{"formula": "AlSb", "sg": "P63/mmc", "xc": "r2SCAN", "V/N [Å^3/atom]": 23.4, "measured": "AlSb (F-43m): volume 28.86 Å³/atom (diffraction)"}
{"formula": "AlIn3P2Sb2", "sg": "P3m1", "xc": "HSE06", "V/N [Å^3/atom]": 28.7}